PET-OMAD-S (machine-learned potential) gives monoclinic Hf6CN5 (C2/m, No. 12) (uniaxial [100] strain of +0.8%) a ΔE vs. the undeformed cell of 1.106 meV per atom and an axial stress under uniaxial loading (tensile positive) of 3.794 GPa.
SevenNet-0 (machine-learned potential) gives tetragonal NbAlO4 (P-421m, No. 113) an E_form of -2.65 eV atom⁻¹.
PBE+D3(BJ) gives trigonal ordered W0.5Mo0.5S2 (P-3m1, No. 164) ((0001) plane strained biaxially by +0.5%) a strain perpendicular to the (0001) plane of -0.165 %.
TPSS predicts that sulvanite NbCu3S4 (P-43m, No. 215) has a calculated bandgap energy of 1.71 eV.
EAM (force field) gives B2 ZrCu (uniaxial [110] strain of +0.8%) a mean atomic volume of 16.8 Å³ per atom.
MACE-MPA-0 (machine-learned potential) predicts that orthorhombic Al3YLa2O9 (Cmmm, No. 65) (remark: without LO-TO splitting) has a highest phonon wavenumber at q = 0 (without LO–TO splitting) of 733 cm^-1.
r2SCAN+D3(BJ) predicts that beta-GaS has a density of 3.936 g/cm³, an average nearest-neighbor distance of 2.325 Å, an a-axis lattice constant of 3.574 Å, a c of 15.52 Å and a S-site bond length averaged over the 3 nearest neighbours of 2.325 Å. Experimentally, it has a density of 3.8 g/cm³ (hexagonal, 298 K) and a = 3.587, c = 15.504 Å (2H hexagonal (beta), X-ray diffraction).
MACE-MPA-0 (machine-learned potential) predicts that orthorhombic PtFe3B4 (Imm2, No. 44) (remark: doubtful: it relaxed to a cell whose proportions differ from the given one's by over 8%) has a mean atomic volume of 8.7 Å³ per atom.
DFT-PBEsol predicts that trigonal Zr4Ta2CN5 (P3m1, No. 156) has a density of states within about 0.4 eV of the Fermi energy of 0.440 states/eV per atom.
DFT-PBEsol predicts that monoclinic Ga4PAs2Sb (Cm, No. 8) has a Ga-site bond length averaged over the 4 nearest neighbours of 2.479 Å.
SevenNet-0+D3(BJ) (machine-learned potential) predicts that γ-Si3N4 (Fd-3m) has a mean atomic volume of 8.3 Å³ per atom. As measured, Si3N4 (P63/m) has a volume of 10.39 Å³/atom (200 K, diffraction).
DFT-PBE predicts that tetragonal BiCdBaF (P4/nmm, No. 129) has a frequency of the lowest Γ-point optical mode (negative values denote imaginary frequencies) of 22.50 cm^-1.
DFT-HSE06 predicts that KHgSb (P63/mmc) has a calculated bandgap energy of 0.00 eV. Experimentally, it has a band gap of 0.2 eV (roughly, an indirect gap, at 10 K, by angle-resolved photoemission, on a single crystal).
DFT-PBE gives an isolated sheet of W2NbS6 a density of states within about 0.2 eV of the Fermi energy of 0.331 states/eV per atom.
DFT-PBE predicts that an isolated sheet of BiSbS3 (uniaxial ΔL/L_0 = +1.5% along the in-plane direction orthogonal to a shortest lattice vector) (remark: doubtful) has an EA of 5.36 eV.
GFN1-xTB (tight binding) predicts that orthorhombic ordered Mo0.75W0.25S2 (Pmm2, No. 25) ((010) plane strained biaxially by +0.8%) (remark: doubtful: it relaxed to a cell whose proportions differ from the given one's by over 8%) has a calculated bandgap energy of 0.89 eV.
SevenNet-l3i5 (machine-learned potential) gives monoclinic Al3SbAs2O12 (C2, No. 5) (remark: without LO-TO splitting) a highest phonon wavenumber at q = 0 (without LO–TO splitting) of 952 cm^-1.
PET-MAD-S 1.6 (machine-learned potential) gives hexagonal Ru6La2SiGe3 (P-6m2, No. 187) ((0001) plane strained biaxially by -2.4%) a ΔE vs. the undeformed cell of 13.50 meV per atom and a mean in-plane stress (negative in compression) of -5.477 GPa.
DFT-PBEsol gives tetragonal SnCu2MgS4 (I-4, No. 82) (uniaxial [001] strain of +1.5%) a CBM effective mass of 0.09 mₑ.
SevenNet-l3i5 (machine-learned potential) predicts that monoclinic ordered InP0.5As0.5 (Pm, No. 6) ((001) plane strained biaxially by +1%) has a ΔE vs. the undeformed cell of 1.820 meV per atom and a mean in-plane stress (negative in compression) of 1.025 GPa.
DFT-PBEsol predicts that trigonal CrTiN2 (P-3m1, No. 164) ((0001) plane strained biaxially by -1%) has a net magnetization of 0.53 Bohr magnetons per atom.
rev-vdW-DF2 predicts that trigonal ZrPbCO (P3m1, No. 156) has a density of 7.146 g/cm³, an average nearest-neighbor distance of 2.182 Å, an a-axis lattice constant of 3.751 Å, a c of 6.226 Å and a Zr-site bond length averaged over the 4 nearest neighbours of 2.181 Å.
PET-OMAD-S (machine-learned potential) gives tetragonal Tl2Cs2BrCl5 (I4mm, No. 107) (-3.6% strain along the [100] axis, no transverse cell relaxation) a ΔE vs. the undeformed cell of 4.143 meV per atom and an axial stress under uniaxial loading (tensile positive) of -1.128 GPa.
PET-OMAD-S+D3(BJ) (machine-learned potential) gives KAgAlF5 (Pmmm) (+3.38% shear strain between [001] and [100]) a ΔE vs. the undeformed cell of 0.930 meV per atom and a τ_shear of 0.620 GPa.